First-principles data

compound, space group, method, remark, result, measured
HfFeRu2, Fm-3m, DFT-r2SCAN, -, largest atomic moment 3.40 μB; magnetisation 0.83 T; size of the spin polarisation at Fermi level 57 %; lead of parallel spins over the best other order 11 meV per magnetic atom, -
Ni2OF2, P-3m1, r2SCAN+rVV10, -, largest atomic moment 1.64 μB; magnetisation 0.00 T; lead of parallel spins over the best other order -88 meV per magnetic atom, -
Sr5La2Mn2O10, Pm, r2SCAN+U, -, largest atomic moment 4.00 μB; magnetisation 0.00 T; lead of parallel spins over the best other order -78 meV per magnetic atom, -
MgMn2O4, I4_1/amd, DFT-r2SCAN, -, largest atomic moment 3.24 μB; magnetisation 0.00 T; lead of parallel spins over the best other order -70 meV per magnetic atom, "MgMn2O4 (phase not stated): saturation moment per atom = 0.029 μB (4.2 K, approximate)"
BaPaUO6, P42/mmc, r2SCAN+U, the magnetic order is undecided, largest atomic moment 0.91 μB; magnetisation 0.07 T; lead of parallel spins over the best other order 0.0 meV per magnetic atom, -
MgMnSe2, P-4m2, DFT-r2SCAN, -, largest atomic moment 4.28 μB; magnetisation 0.00 T; lead of parallel spins over the best other order -75 meV per magnetic atom, -
Ba5V5O14, P-3m1, r2SCAN+U, the magnetic order is undecided, largest atomic moment 1.81 μB; magnetisation 0.23 T, -
γ-MnO(OH), -, DFT-PBEsol, -, largest atomic moment 3.03 μB; magnetisation 0.00 T; lead of parallel spins over the best other order -149 meV per magnetic atom, -
Ba2VO4, I4/mmm, DFT-r2SCAN, -, largest atomic moment 0.75 μB; magnetisation 0.00 T; lead of parallel spins over the best other order -66 meV per magnetic atom, -
FeNbI6, C2, r2SCAN+U, -, largest atomic moment 3.62 μB; magnetisation 0.13 T; lead of parallel spins over the best other order 13 meV per magnetic atom, -
RbCrCl3, Pm-3m, r2SCAN+U+rVV10, -, largest atomic moment 3.56 μB; magnetisation 0.38 T; size of the spin polarisation at Fermi level 100 %; lead of parallel spins over the best other order 94 meV per magnetic atom, -
beta-MnB, -, DFT-r2SCAN, -, largest atomic moment 2.15 μB; magnetisation 1.46 T; size of the spin polarisation at Fermi level 28 %; lead of parallel spins over the best other order 113.9 meV per magnetic atom, "saturation moment per atom = 0.9182 μB (powder, magnetometry)"
Ca2MoCl6, Imma, r2SCAN+U, -, largest atomic moment 2.61 μB; magnetisation 0.00 T; lead of parallel spins over the best other order -246 meV per magnetic atom, -
Li2EuSiSe4, I-42m, DFT-r2SCAN, -, largest atomic moment 6.92 μB; magnetisation 0.00 T; lead of parallel spins over the best other order -1 meV per magnetic atom, -
Mn4N3, P4/mmm, DFT-r2SCAN, -, largest atomic moment 3.38 μB; magnetisation 0.09 T; size of the spin polarisation at Fermi level 26 %; lead of parallel spins over the best other order -211 meV per magnetic atom, -
NpCoSi, Pnma, DFT-r2SCAN, the magnetic order is undecided, largest atomic moment 3.38 μB; magnetisation 0.69 T; size of the spin polarisation at Fermi level 6 %; lead of parallel spins over the best other order 1 meV per magnetic atom, -